Calculated properties

| Formula | Symmetry | Case | Method | Result | experiment |
|---|---|---|---|---|---|
| orthorhombic W-Pt-Ni compound WPtNi (100) surface | Imm2, #44 | 6.8 Å thick | PBEsol | work function Φ 4.9 eV | - |
| orthorhombic InAl₅Sb₆ (indium aluminum antimonide) | C222, #21 | Hᵢ⁰, 24-atom supercell, referenced to the pure elements | MACE-MPA-0+D3(BJ) (machine-learned potential) | ΔEf 0.8 eV | - |
| orthorhombic ordered Sn₀.₂₅Ge₀.₇₅ | Pmn2₁, #31 | B_Ge (next to 4 Ge), 16.7% B doping | LDA | unit-cell parameter a 3.770 angstrom; b-axis length 7.988 angstrom; c-axis length 5.783 angstrom; mean dopant-site bond length (CN = 4) 2.110 angstrom; relative change in volume per atom -12.50 % | - |
| Cd2Sn2GeO8 | P-1 | Cr substituting for Sn, 1 in 4 | WC | calculated maximum gap around the Fermi energy 0.682 eV; calculated highest occupied to lowest unoccupied eigenvalue gap 0.000 eV | - |
| hexagonal SrRbCO₃F (11-20) surface | P-6m2, #187 | 5.3 Å thick | r2SCAN+D3(BJ) | electron affinity χ 1.2 eV | - |
| orthorhombic ordered In₀.₂Ga₀.₄Al₀.₄As | Imm2, #44 | - | LDA | cell volume per atom 23 Å3/atom | - |
| arsenolamprite (As) | - | - | LDA (VWN) | calculated Eg 0.0 eV | band gap = 0.29 eV (quoted from a scanning tunnelling study) |
| tetragonal ordered Hf₀.₅Ti₀.₅CuGe (100) surface | I4mm, #107 | 5.5 Å thick | PBEsol | ⟨dNN⟩ 2.517 angstrom; slab thickness between the outermost nuclei 3.975 angstrom; shortest interatomic distance d_min 2.463 angstrom | - |